Task: estimate the PET-OMAD-S (machine-learned potential) result for Ca2Bi [I4/mmm].
Answer: average volume per atom 32.0 Å³/atom
Experiment gives it a volume of 30.71 Å³/atom (diffraction).

Q: What does revPBE give for CdMgZn2Se4 [P3m1]?
A: The average volume per atom is 27.3 Å³/atom.

Task: estimate the rev-vdW-DF2 result for HfScN2 [P4/mmm] (1:1 superlattice).
Answer: average volume per atom 11.4 Å³/atom

Q: What does PW91 give for InBN2 [P3m1]?
A: The average volume per atom is 10.9 Å³/atom.

Q: What does MACE-MPA-0 (machine-learned potential) give for MgCdSi2As2P2 [P-4] (2:2 superlattice)?
A: The average volume per atom is 22.9 Å³/atom.

Q: What does PBE give for Nb2CN [P-6m2] (2:2 superlattice)?
A: The average volume per atom is 11.2 Å³/atom.

Task: estimate the PBEsol+D3(BJ) result for Ga3SbPAs [Pm] (2:2 superlattice).
Answer: average volume per atom 23.2 Å³/atom

Task: estimate the PBE result for CsNaS [P4/nmm].
Answer: average volume per atom 31.1 Å³/atom
Experiment gives it a volume of 30.43 Å³/atom (diffraction).

Q: What does PET-OMAD-S (machine-learned potential) give for NbWRe2P4 [Pmm2] (1:1 superlattice)?
A: The average volume per atom is 14.3 Å³/atom.

Q: What does PBEsol give for TaNbAsP [Imm2] (3:3 superlattice)?
A: The average volume per atom is 16.3 Å³/atom.

Task: estimate the PBE result for Ba2AgAuBi2 [P-3m1] (2:2 superlattice).
Answer: average volume per atom 34.0 Å³/atom

Task: estimate the PET-MAD-S 1.6 (machine-learned potential) result for LaSiGe [P2/c] (2:2 superlattice).
Answer: average volume per atom 22.5 Å³/atom

Task: estimate the LDA result for TaWMo [Fmm2].
Answer: average volume per atom 15.9 Å³/atom

Task: estimate the PBEsol result for SiGeO4 [Pmma] (2:2 superlattice).
Answer: average volume per atom 18.9 Å³/atom

Task: estimate the PET-MAD-S 1.6 (machine-learned potential) result for V2NbCN2 [Amm2].
Answer: average volume per atom 10.0 Å³/atom

Q: What does PBE give for fcc palladium?
A: The average volume per atom is 15.3 Å³/atom.
In the lab, it shows a volume of 14.71 Å³/atom (diffraction).

Q: What does PBEsol give for ZnCCo3 [Pm-3m]?
A: The average volume per atom is 10.0 Å³/atom.

Q: What does PET-OMat-S (machine-learned potential) give for BaSrPt2AsP [P3m1] (1:1 superlattice)?
A: The average volume per atom is 24.5 Å³/atom.

Q: What does AM05 give for TaInSe2 [P-6m2]?
A: The average volume per atom is 23.4 Å³/atom.

Q: What does GFN1-xTB (tight binding) give for AlGaPAs [Pmm2] (1:1 superlattice)?
A: The average volume per atom is 22.2 Å³/atom.

Q: What does SevenNet-0 (machine-learned potential) give for Be8Cu2MgCd [P-4m2] (2:2 superlattice)?
A: The average volume per atom is 10.3 Å³/atom.

Task: estimate the PBE result for Zr2Ta2Si3Ge [Pm].
Answer: average volume per atom 17.3 Å³/atom

Q: What does r2SCAN give for Bi2AlRuO6 [R3] (2:2 superlattice)?
A: The average volume per atom is 11.9 Å³/atom.

Q: What does rev-vdW-DF2 give for TiMoSSe2Te [Pm] (2:2 superlattice)?
A: The average volume per atom is 21.7 Å³/atom.

Q: What does PET-OMat-S (machine-learned potential) give for CrFeCN [P-6m2] (3:3 superlattice)?
A: The average volume per atom is 9.6 Å³/atom.

Task: estimate the PET-MAD-S 1.6 (machine-learned potential) result for PdCuInBi [P3m1].
Answer: average volume per atom 20.5 Å³/atom

Task: estimate the PET-OMat-S (machine-learned potential) result for CsRbAu2Te2 [P2/m] (2:2 superlattice) (remark: doubtful: it relaxed to a cell whose proportions differ from the given one's by over 8%).
Answer: average volume per atom 41.6 Å³/atom

Task: estimate the PBEsol result for 2H-gallium(III) antimonide.
Answer: average volume per atom 28.5 Å³/atom

Task: estimate the PBE result for calcium dihydride [Fm-3m].
Answer: average volume per atom 13.5 Å³/atom
Experiment gives CaH2 (Pnma) a volume of 12.25 Å³/atom (150 K, diffraction).

Task: estimate the PET-OMAD-S (machine-learned potential) result for cubic barium metatitanate [Pm-3m].
Answer: average volume per atom 12.6 Å³/atom
In the lab, it shows a volume of 12.87 Å³/atom (diffraction).

Task: estimate the PBE result for In2Al2PNSb2 [P3m1] (2 + 2 superlattice).
Answer: average volume per atom 25.4 Å³/atom

Q: What does PBE+D3(BJ) give for 2H-WSSe?
A: The average volume per atom is 18.6 Å³/atom.